Computed values

Hf2Si (dihafnium silicide) (space group I4/mcm) by GGA-PBEsol -> E_form -0.80 eV per atom [measured: formation enthalpy -188.3 kJ/mol]
HfTiO4 (hafnium titanate) (space group P2/c), spin polarisation off by r2SCAN+U -> E_form -3.58 eV per atom [measured: HfTiO4 (orthorhombic alpha-PbO2 type, disordered, Pbcn): formation enthalpy -2034 kJ/mol, or -3.513 eV/atom (powder, 298 K, oxide-melt solution calorimetry with tabulated oxide enthalpies)]